BAs in Fm-3m
functional: GFN1-xTB (tight binding)
volume: 11.5 Å³/atom
observed: BAs (F-43m): volume 13.63 Å³/atom (diffraction)